Calculations on the In2Se(0001) surface [P63/mmc, No. 194] (5.6 Å thick film) with HSEsol+SOC yield a CBM depth below vacuum of 3.59 eV.
Calculations on neutral Cd on the Sb site (Cd_Sb) in CdRaSbF [P4/nmm, No. 129] (pure-element reservoirs, 32-atom supercell) with r2SCAN+rVV10 (remark: doubtful) yield a defect formation enthalpy ΔHf of 1.87 eV.
With r2SCAN, we obtain for Ge incorporated on the In sublattice (Ge_In) (site 2 of 2) in In3La9O2 [P-3m1, No. 164] (sublattice concentration 1/6) a cell length a of 7.192 angstrom, a unit-cell parameter c of 8.837 angstrom, a ⟨dNN⟩ (dopant site, 12-fold coordination) of 3.554 angstrom and a per-atom volume change ΔV/V0 of -1.419 %.
With HSE06, we obtain for Sb substituting for Te (site 1 of 2) in Ag2In2SeTe3 [C2] (1 in 12) a computed widest band gap in the vicinity of the Fermi level of 0.632 eV and a computed HOMO-LUMO energy gap ΔEHL of 0.000 eV.
With r2SCAN+D3(BJ)-ATM, we obtain for the (0001) surface of Pu2TaRh9 [P-3m1] (6.8 Å film) a γ_surf of 2.11 J/m^2.
Calculations on the NiCo2Fe3(11-20) surface [P3m1, No. 156] (7.3 Å thick film) with HISS (remark: not the ground state) yield a magnetic moment of 2.30 Bohr magnetons per atom.
Calculations on the UCs2Br6(111) surface [Fm-3m, No. 225] (6.4 Å thick film) with PBEsol yield a maximum site-projected spin moment of 1.922 μ_B.
With HSE06, we obtain for Zn2NiSc3 [C2/m, No. 12] a density of states N(E) averaged over approximately EF ± 0.4 eV of 0.532 states/eV per atom.
Calculations on neutral Sb on the Pd site (Sb_Pd) (site 2 of 5) in Pd12Sc3Sb [P4/mmm, No. 123] (32 atoms per supercell) with r2SCAN yield a density of states N(E) averaged over approximately EF ± 0.4 eV of 0.465 states/eV per atom.
Calculations on ZnCd2O3 [Imm2, No. 44] with r2SCAN yield a ΔEf of -1.30 eV atom⁻¹.
Calculations on W3Se2S3Te [Cm, No. 8] with MS0 (remark: doubtful: it includes the strain energy of another functional's geometry) yield an energy of mixing ΔE_mix (reference states: W3Se5Te and W3S5Te, both in space group Cm) of -0.216 meV/atom.
Calculations on the (111) surface of Rb2ReI6 [Fm-3m] (6.5 Å film) with HSE12 (remark: not the ground state) yield a CBM depth below vacuum of 3.69 eV.
Calculations on the (100) surface of Pb3Sn2Se2Te3 [C2/m] (19.1 Å film) with HSE06 yield a CBM depth below vacuum of 3.94 eV.
With r2SCAN, we obtain for the InGeTe2(11-20) surface [R-3m, No. 166] (8.5 Å thick film) a work function of 4.53 eV.
Calculations on Hf2MnIr [P4/mmm] with r2SCAN yield a V/N of 16.4 Å3/atom.
With SCAN+rVV10, we obtain for a neutral Se vacancy (site 2 of 2) in Ge5S2Se2Te [Cm] (30-atom cell, from the pure elements) (remark: doubtful: it includes the strain energy of another functional's geometry) a defect formation enthalpy ΔHf of 2.23 eV.
Calculations on Hf incorporated on the Ti sublattice (Hf_Ti) in SnNi2Ti [Fm-3m, No. 225] (sublattice concentration 1/8) with r2SCAN+SOC yield a density of states N(E) averaged over approximately EF ± 0.4 eV of 0.600 states/eV per atom.
Calculations on a sheet of AgP2BiSe6 [R-3] (2 layers) with LDA yield a direction-averaged hole mass mh (harmonic mean) of 1.014 m_0.
With r2SCAN+rVV10, we obtain for FeHf4Si [P4/mcc, No. 124] a ΔEf of -0.34 eV atom⁻¹.
Calculations on InCu3Ni2Sn2 [C2/m] with PBEsol (remark: doubtful: the cells may differ in a second way, such as a distortion that only some of them made, so their differences needn't come from the stated change) yield a density of states N(E) averaged over approximately EF ± 0.4 eV of 0.336 states/eV per atom.
Calculations on In4AuAgYb2 [Amm2, No. 38] with AM05 (remark: 4f levels left out) yield a computed energy gap of 0.00 eV.
With PBEsol, we obtain for a neutral Zn vacancy (V_Zn) (site 3 of 4) in ordered Mg0.125Zn0.875O [C2, No. 5] (32 atoms per supercell) (remark: doubtful: the moment doesn't fit the electron count, so bands are partly filled on this k-mesh) a total magnetization of the cell of 1.658 μ_B and a maximum site-projected spin moment of 0.235 μ_B.
Calculations on MgZn2O3 [C2221] with PBEsol yield a computed minimum vertical band gap of 1.455 eV. Experiment gives MgZn2O3 (alloy, P63mc) a band gap of 3.99 eV (film, optical transmission).
Calculations on a neutral Bi self-interstitial (Bi_i) in Bi2PbS4 [R-3m, No. 166] (pure-element reservoirs, 28-atom supercell) with HSE06 (remark: doubtful: it includes the strain energy of another functional's geometry) yield a defect formation enthalpy ΔHf of 2.70 eV.
Calculations on a 2D form of GeTe [P3m1, No. 156] (2-layer stack) with vdW-DF-C09 (remark: doubtful) yield a CBM depth below vacuum of 4.25 eV. Experimentally, GeTe (R3m) has an electron affinity of 4.2 eV (2e+20 carriers per cm³, from Al-Al2O3-GeTe junction, tunnelling).
Calculations on the Pd2PtHf(001) surface [Cmcm, No. 63] (9.2 Å thick film) with HSE12s (remark: doubtful: it includes the strain energy of another functional's geometry) yield a γ_surf of 1.63 J/m^2.
With PET-OMat-S (machine-learned potential), we obtain for PtNb4Ta5 [P4/mmm, No. 123] a C44 of 26.46 GPa, a Poisson's ratio (Hill) of 0.416, a polycrystalline longitudinal elastic wave velocity vl of 4.119 km/s, a transverse acoustic velocity vT in polycrystalline form of 1.560 km/s and a Debye temperature from elastic constants of 201.1 K.
With PET-MAD-S 1.6 (machine-learned potential), we obtain for Ti2AgLi3Cs4Te8 [C2, No. 5] a G_VRH of 7.49 GPa, a polycrystalline Young's modulus (Hill) of 19.27 GPa, a largest normal-mode wavenumber at the simulation cell's Brillouin-zone center of 347.4 1/cm, an energy of mixing ΔE_mix (reference states: Cs2Li2TiTe4 and Cs2Ag2TiTe4, both in space group C222) of -2.797 meV/atom, a Poisson's ratio (Hill) of 0.287 and a polycrystalline longitudinal elastic wave velocity vl of 2.362 km/s.
With PBEsol, we obtain for a (101) film of W2Cr (about 12 Å thick ({310} on the underlying cubic axes), with Mn for the outermost W) (remark: doubtful) a density of states N(E) averaged over approximately EF ± 0.2 eV of 0.776 states/eV per atom, a spin polarization near EF of 11.62 % and a maximum site-projected spin moment of 3.100 μ_B.
Calculations on Au incorporated on the Pt sublattice (Au_Pt) (8-fold site) in Pt3YAs [I4mm, No. 107] (sublattice concentration 1/15) with HSE06 yield a ΔE_sub of 1.19 eV.
With HSE06+D3(BJ), we obtain for a 2D form of Pt3V2S3Se7 [Cm, No. 8] (number of layers: 1) a magnetic moment of 0.13 Bohr magnetons per atom.
With SCAN+rVV10, we obtain for the CrNa2F4(010) surface [P21/c, No. 14] (18.7 Å thick film) a magnetic moment of 0.57 Bohr magnetons per atom.